{"compound": "Na2MnFeF7", "space_group": "Imma, no. 74", "method": "r2SCAN+U", "E_f [eV/atom]": -2.87}
{"compound": "C6H3N5", "space_group": "P21/c, no. 14", "method": "r2SCAN+rVV10", "E_f [eV/atom]": 0.25}
{"compound": "Rb5Tc2O6", "space_group": "C2/c, no. 15", "method": "r2SCAN", "E_f [eV/atom]": -1.61}
{"compound": "La2CoIr4P3", "space_group": "P-4m2", "method": "r2SCAN", "E_f [eV/atom]": -0.96}
{"compound": "AgCuCdCl4", "space_group": "Imma, no. 74", "method": "r2SCAN", "E_f [eV/atom]": -0.89}
{"compound": "Rb2NpZrO6", "space_group": "Fm-3m, no. 225", "method": "r2SCAN", "E_f [eV/atom]": -2.98}
{"compound": "NiTi4(PO4)6", "space_group": "R-3, no. 148", "method": "r2SCAN+U", "E_f [eV/atom]": -2.74}
{"compound": "cubic perovskite CsCdBr3", "space_group": "Pm-3m", "method": "r2SCAN+rVV10", "E_f [eV/atom]": -1.48, "measured": "CsCdBr3 (P63/mmc): formation enthalpy = -743 kJ/mol, or -1.54 eV/atom (powder, 298.1 K, solution calorimetry)"}
{"compound": "FrCdAuS2", "space_group": "Cmme, no. 67", "method": "r2SCAN+rVV10", "E_f [eV/atom]": -0.86}
{"compound": "Ba2PdAg", "space_group": "Fm-3m, no. 225", "method": "r2SCAN", "E_f [eV/atom]": -0.38}
{"compound": "KLi4Pd3F12", "space_group": "Im-3", "method": "r2SCAN", "E_f [eV/atom]": -2.32}
{"compound": "YGa2Ge", "space_group": "P4/mmm", "method": "r2SCAN", "E_f [eV/atom]": -0.49}
{"compound": "K2Ce(PO4)2", "space_group": "P21/c", "method": "r2SCAN", "E_f [eV/atom]": -2.81}
{"compound": "Ba6Pd2N", "space_group": "P21/c, no. 14", "method": "r2SCAN", "E_f [eV/atom]": -0.45}
{"compound": "Nb4Ge2CN", "space_group": "P-3m1, no. 164", "method": "r2SCAN", "E_f [eV/atom]": -0.68}
{"compound": "LaRu4P3", "space_group": "P4/mmm, no. 123", "method": "r2SCAN", "E_f [eV/atom]": -0.87}
{"compound": "La3O3Se", "space_group": "R-3, no. 148", "method": "r2SCAN", "E_f [eV/atom]": -3.28}
{"compound": "Pt6Cu5Ge", "space_group": "Cmmm, no. 65", "method": "r2SCAN", "E_f [eV/atom]": -0.25}
{"compound": "Tl4HgU3O12", "space_group": "Im-3m, no. 229", "method": "r2SCAN", "E_f [eV/atom]": -2.29}
{"compound": "Na2LaInI6", "space_group": "R3, no. 146", "method": "r2SCAN+rVV10", "E_f [eV/atom]": -1.34}
{"compound": "V4Mn5Zn", "space_group": "P4/mmm", "method": "r2SCAN", "E_f [eV/atom]": -0.23}
{"compound": "RbH3Te", "space_group": "Pnnm", "method": "r2SCAN", "E_f [eV/atom]": -0.39}
{"compound": "KCaAlF6", "space_group": "Imma, no. 74", "method": "r2SCAN", "E_f [eV/atom]": -3.82}
{"compound": "V2Ru3Si", "space_group": "Cmmm, no. 65", "method": "r2SCAN", "E_f [eV/atom]": -0.52}
{"compound": "CsCaBiCl6", "space_group": "P312, no. 149", "method": "r2SCAN+rVV10", "E_f [eV/atom]": -2.02}
{"compound": "TlAgB2Cl8", "space_group": "R-3, no. 148", "method": "r2SCAN+rVV10", "E_f [eV/atom]": -1.11}
{"compound": "Rh2HfIn", "space_group": "I4/mmm, no. 139", "method": "r2SCAN", "E_f [eV/atom]": -0.87}
{"compound": "NdCuGe2", "space_group": "Cmcm, no. 63", "method": "r2SCAN", "E_f [eV/atom]": -0.63}
{"compound": "Ta5Cr", "space_group": "C2/m", "method": "r2SCAN", "E_f [eV/atom]": 0.07}
{"compound": "FeNi6Pd", "space_group": "P4/mmm, no. 123", "method": "r2SCAN", "E_f [eV/atom]": -0.04}
{"compound": "Cs2Pd2NpS4", "space_group": "C2/m", "method": "r2SCAN+rVV10", "E_f [eV/atom]": -1.24}
{"compound": "C8H6N2S6", "space_group": "P21/c, no. 14", "method": "r2SCAN+rVV10", "E_f [eV/atom]": 0.07}